Simulation summary

Hf<sub>4</sub>GaGeB<sub>2</sub> (space group P-6m2, no. 187), using the Hf<sub>4</sub>GaGeC<sub>2</sub> cell parameters by PET-MAD-S 1.6 (machine-learned potential) => elastic modulus C<sub>44</sub> 110.2 GPa, VRH Poisson's ratio 0.280, polycrystalline longitudinal sound velocity 4.646 km s⁻¹, speed of sound (shear waves, polycrystal) 2.570 km s⁻¹, elastic-constant Debye temperature T<sub>D</sub> 338.3 K
Ti<sub>7</sub>W<sub>6</sub>O<sub>30</sub> (space group P3, no. 143) by r²SCAN (remark: without LO-TO splitting) => top zone-centre optical mode 985 cm-1
Sc2AuTl (space group P4/mmm) by GGA-PBEsol => bulk modulus 89 GPa
In<sub>2</sub>O<sub>3</sub> (space group Cmc2<sub>1</sub>, no. 36) by TASK => calculated VBM–CBM gap 2.73 eV; vs lab value: In2O3 (cubic, Ia-3): band gap 2.8 eV (direct)
Cd3Be2Se4Te (space group R3m) by HISS => calculated VBM–CBM gap 1.25 eV
Tl<sub>2</sub>SnSeTe (space group P2<sub>1</sub>/m, no. 11) by r²SCAN => calculated minimum direct band gap 0.779 eV
CdClI (space group P2/m, no. 10) by MACE-MPA-0+D3(BJ) (machine-learned potential) => V/N 30.2 Å^3/atom
TiOsFeAl (space group F-43m), +2.4% biaxial strain in the (001) plane by MACE-MPA-0 (machine-learned potential) => V/N 14.0 Å^3/atom
C<sub>16</sub>H<sub>22</sub>O<sub>8</sub> (space group P-1, no. 2) by r2SCAN+D3(BJ) => bulk modulus 11 GPa
YScAlIn<sub>3</sub>Te<sub>6</sub> (space group C2, no. 5), C2 ordered phase, 53% dissimilar pairs by HSE (remark: doubtful: the gap is so narrow that the bands may be crossed or inverted) => calculated VBM–CBM gap 0.10 eV
GaCl<sub>2</sub> (space group Cm, no. 8) by rev-vdW-DF2 (remark: doubtful: it relaxed to a cell whose proportions differ from the given one's by over 8%) => bulk modulus 15 GPa
Mn<sub>4</sub>N (space group Pm-3m, no. 221), uniaxial [111] strain of -0.8% by LDA => V/N 9.6 Å^3/atom; vs lab value: unstrained Mn4N (Pm-3m): volume 11.57 Å³/atom (diffraction)